Computed values

When ceria (CeO₂) is calculated with DFT-HSE06, the cell volume per atom is 13.1 Å³/atom. Experimentally, it has a volume of 13.19 Å³/atom (295 K, diffraction).